r2SCAN run on KTiTaO₅ (space group No. 12) finished: net magnetization = 0.0 μB per atom
r2SCAN+U fit to orders, mean field run on Ba₂NiPoO₆ (space group No. 225), transition: Néel finished: MFA antiferromagnetic transition temperature T_N by energy-mapping analysis = 196 K
r2SCAN run on Ni2SnSb (space group P-6m2) finished: enthalpy of formation = -0.3 eV atom⁻¹
r2SCAN run on RhBeB (space group F-43m) finished: average volume per atom = 11 Å3/atom
r2SCAN run on Mn2Co5P (space group P4/mmm) finished: enthalpy of formation = -0.2 eV atom⁻¹
r2SCAN run on Na₂BeF₄ (space group No. 70) finished: average volume per atom = 12 Å3/atom; vs measured: Na2BeF4 (P21/c): volume = 12.51 Å³/atom (diffraction)
DD-r2SCANH with spin-orbit coupling run on Ca₃SbN (space group No. 221) finished: DD-r²SCANH direct–fundamental gap difference E_g,dir − E_g = 0.00 eV
r2SCAN+U run on Ra₂BiCoO₆ (space group No. 139) finished: ρ = 9.13 g/cm3, energy relative to the most stable decomposition products = 44 meV per atom
r2SCAN run on Rb₄Pb₂Zr₃O₇ (space group No. 2) finished: theoretical band gap = 0.6 eV
an optimally tuned hybrid (PBE-based, with a spin-orbit correction) run on Na₂LiAuS₂ (space group No. 72) finished: theoretical lowest direct band gap minus fundamental band gap from the optimally tuned hybrid = 0.23 eV
r2SCAN run on Sr₂Cu₂O₅ (space group No. 123) finished: theoretical band gap = 0.0 eV
PBE run on BaGd₂ZnS₅ (space group No. 140) finished: maximum on-site magnetic moment = 6.88 μ_B, volume magnetization μ_0M = 0.00 T, min(E_non-FM) − E_FM = -3 meV per magnetic atom
HSE06 run on BaAuSeF (space group Cmme) finished: theoretical band gap = 2.4 eV
r2SCAN+D4 run on CuTeSeCl (space group No. 14) finished: average volume per atom = 26 Å3/atom
PBE run on Tl₃Ag₅Se₄ (space group No. 6), NM calculation finished: ρ = 7.51 g/cm3, cohesive energy = 2.62 eV atom⁻¹
r2SCAN+rVV10 run on ScP₃O₉ (space group No. 9) finished: theoretical band gap = 5.9 eV
PBE run on LiSc₃Al₃Si₂ (space group No. 189) finished: average volume per atom = 17 Å3/atom
r2SCAN+U run on YbHfO₃ (space group No. 62), NM calculation finished: enthalpy of formation = -3.7 eV atom⁻¹
PBE run on Cs2AuTaSe4 (space group Fddd) finished: average volume per atom = 37 Å3/atom
r2SCAN run on Ti₅In₃ (space group No. 123) finished: compression modulus = 104 GPa
r2SCAN+U run on Li₂CrVO₄ (space group No. 166) finished: ρ = 4.25 g/cm3
HSE06 run on CsIO₄ (space group No. 88) finished: theoretical band gap = 4.7 eV
PBE run on NdTaN₂ (space group No. 194) finished: ρ = 11.17 g/cm3, energy relative to the most stable decomposition products = 81 meV per atom, D(E_F) = 0.15 per eV per atom
PBE run on CsSiF₅ (space group No. 36) finished: average volume per atom = 19 Å3/atom
G0W0@r2SCAN run on Rb₂SiF₆ (space group No. 225) finished: minimum direct G0W0 band gap (r2SCAN starting point) = 12.70 eV, ΔE_g (direct minus fundamental, G0W0 from r²SCAN) = 0.00 eV
the learned potential PET-MAD, at its own relaxed structure and not DFT's run on KRu₃O₈ (space group No. 164) finished: V (MLIP-relaxed) = 15.40 Å3/atom, formation energy (MLIP relaxation, no DFT) = -1.001 eV atom⁻¹, MLIP E_hull (MLIP-relaxed structure) = 189 meV per atom
r2SCAN+U run on perovskite LuCrO₃ finished: ρ = 8.58 g/cm3, energy relative to the most stable decomposition products = -33 meV per atom
r2SCAN run on Ac₂InSe₄I (space group No. 55) finished: ρ = 7.00 g/cm3, energy relative to the most stable decomposition products = 80 meV per atom, cohesive energy = 4.29 eV atom⁻¹
HSE06 run on Ti₃N₃IBr₂ (space group No. 59) finished: theoretical band gap = 1.4 eV
r2SCAN run on Na₂NbAsO₆ (space group No. 74) finished: enthalpy of formation = -2.1 eV atom⁻¹
r2SCAN run on RuSe2 (space group P21/m) finished: ρ = 6.68 g/cm3, energy relative to the most stable decomposition products = 110 meV per atom, cohesive energy = 4.20 eV atom⁻¹; vs measured: RuSe2 (Pa-3): cohesive energy = 4.59 eV per atom (heats of formation); RuSe2 (pyrite, Pa-3): density = 8.25 g/cm³
r2SCAN run on Ca₂MnFeSn₂ (space group No. 129) finished: enthalpy of formation = -0.4 eV atom⁻¹